| Crystal | Symmetry | Case | Functional | Remark | Result | observed |
|---|---|---|---|---|---|---|
| MnSe | P63/mmc | - | PET-OMat-S (machine-learned potential) | not the ground state | E_f -0.4 eV atom⁻¹ | MnSe (α, Fm-3m): formation enthalpy = -177.9 kJ/mol, or -0.9219 eV/atom (298.15 K, evaluated from high-temperature and solubility data) |
| L12 TiAl₃ | Pm3̄m, no. 221 | - | EAM (force field) | - | θD from elastic constants 552.9 K | TiAl3 (I4/mmm): Debye temperature = 681 K (single crystal, 295 K, from elastic constants, ultrasonic velocities) |
| indium fluoride InF₃ | P3̄m1, no. 164 | at 12 GPa | PET-OMat-S+D3(BJ) (machine-learned potential) | - | atomic volume 12 Å^3/atom | InF3 (R-3c) at ambient pressure: volume = 15.19 Å³/atom (diffraction) |
| CdZnIn4O8 | F-43m | - | PBE | - | E_f -1.5 eV atom⁻¹ | - |